Simulation summary

ordered Sn0.45Ge0.15Si0.4 in C2, no. 5 / r2SCAN+rVV10 (remark: doubtful: it includes the strain energy of another functional's geometry) / formation energy per atom: 0.14 eV atom⁻¹
BiFe2Pd9 in I4/mmm, no. 139 / GGA-PBEsol (remark: not the ground state) / volume per atom: 15.0 Å³ per atom
MgSr2Te3 in P-3m1, no. 164, P3m1 atomic arrangement with 17% mixed pairs / r²SCAN / energy per atom referenced to the P-3m1-ordered phase with 33% unlike pairs: 5.003 meV atom⁻¹
ordered Ba1.5Ca0.5SnO4 in P-3m1, no. 164 / HSE / volume per atom: 17.8 Å³ per atom
CdF4Pb in P4/mmm, no. 123, at 20 GPa / mBEEF / volume per atom: 13.2 Å³ per atom
Ba2O6TaTi in Fm-3m, no. 225, at 1.5 GPa / PBEsol+DMFT / largest lasting magnetic moment of any d shell in the paramagnetic regime: 0.353 Bohr magnetons / largest instantaneous d-electron local moment: 1.306 Bohr magnetons / mass enhancement m*/m: 1.552
ordered CaMgSi0.5Ge0.5 in Pmc21, no. 26 / B3LYP (remark: doubtful) / calculated direct gap Eg,dir: 0.924 eV / median photon energy of the optical transitions: 3.344 eV
BaNa4Y4 in I4/mmm, no. 139 / GGA-PBEsol / density of states within about 0.2 eV of the Fermi energy: 1.167 states/eV per atom
As3BiSe6 in P21/m, no. 11 / GGA-PBEsol / hole conductivity effective mass (directional harmonic mean): 0.503 m_0
V5Se4 in I4/m, at 4 GPa / r²SCAN / calculated band gap: 0.00 eV
Ta4W5 in P-3m1 / EAM (force field) / volume per atom: 16.7 Å³ per atom
InS in Pm-3m, no. 221 / PET-MAD-S 1.6 (machine-learned potential) / volume per atom: 20.6 Å³ per atom [lab value: InS (Pnnm): volume 23.29 Å³/atom (diffraction)]
In3S4 in Fd-3m, no. 227, +2% biaxial (001) strain at constant perpendicular cell length / TASK / density of states within about 0.4 eV of the Fermi energy: 0.338 states/eV per atom
PbO2 in Pnma / OFR2 / density of states within about 0.4 eV of the Fermi energy: 0.590 states/eV per atom
Ca2Pd2Zn in Immm, no. 71, +3.6% shear, axes [010] and [100] / rMS-RPBEl / density of states within about 0.2 eV of the Fermi energy: 0.399 states/eV per atom
V2CO in P63/mmc, +3.6% shear strain between [0001] and [1-100] / HISS / calculated band gap: 0.00 eV
Sr8CuN4 in R-3m / PET-OMAD-S (machine-learned potential) / B0: 26 GPa
rhombohedral Bi in R-3m, no. 166, +2% biaxial (10-10) strain at constant perpendicular cell length / PET-OMAD-S (machine-learned potential) / strain energy Es: 6.115 meV atom⁻¹ / ⟨σ∥⟩ (tension positive): 1.340 GPa
S2Sb2Se in R-3m, no. 166 / optB88-vdW / calculated direct gap Eg,dir: 0.485 eV [lab value: S2Sb2Se (alloy, Pnma): band gap 1.42 eV (film, optical transmission)]
ordered Sn0.5Ge0.5S0.5Se1.5 in P21/m, no. 11, under biaxial strain of +4.5% in the (100) plane / MACE-MPA-0+D3(BJ) (machine-learned potential) / volume per atom: 23.6 Å³ per atom
Ge2Sc in Cmcm, no. 63, under biaxial strain of -1.6% in the (001) plane / rev-vdW-DF2 / density of states within about 0.2 eV of the Fermi energy: 0.388 states/eV per atom
C10H6Br2AgI4N2 in P-1, no. 2, constrained to the C10H6Br2CuI4N2 lattice / rVV10 (remark: doubtful: a missing or small moment may come from starting with too little spin, or none) / density of states within about 0.4 eV of the Fermi energy: 0.119 states/eV per atom
Ba2CoO6Ru in Fm-3m, no. 225 / MVS / magnetic moment: 0.69 μB per atom
F2O9Pb2Ti4 in C2/m, no. 12, under biaxial strain of +1% in the (010) plane / r²SCAN / electron effective mass: 1.67 m_0
CoPt9W2 in P4/mmm, no. 123 / EAM (force field) (remark: without LO-TO splitting) / ω_max(Γ): 190 cm⁻¹
Pt2S10Sn2V in P-3m1, no. 164 / PBE0 / highest spin magnetic moment among all atomic sites: 1.276 Bohr magnetons
Cr5Ta3 in Cmmm, no. 65 / OFR2 / volume per atom: 13.6 Å³ per atom
C8H20Cu2I2N4S4 in P-1, at 2 GPa / LDA (remark: doubtful) / hole conductivity effective mass (directional harmonic mean): 4.677 m_0
ordered Cd0.5Zn0.5Se0.25Te0.75 in P-4m2, no. 115 / GGA-PBEsol / isotropic aggregate VS: 1.759 km s⁻¹ / Debye temperature from elastic wave velocities: 190.4 K
ordered PbGe0.25Si1.75 in P3m1, no. 156, at 2 GPa / r²SCAN (remark: doubtful: the cell's symmetry or starting geometry may have kept it from a lower structure) / volume change: -4.212 %
Au5Fe3 in Cmmm, no. 65 / GGA-PBEsol / volume per atom: 15.2 Å³ per atom
Ge2N2O in Cmc21, no. 36, +1.5% [100] uniaxial strain, lateral dimensions fixed / GGA-PBEsol / strain energy Es: 1.288 meV atom⁻¹ / uniaxial normal stress (compression negative): 2.430 GPa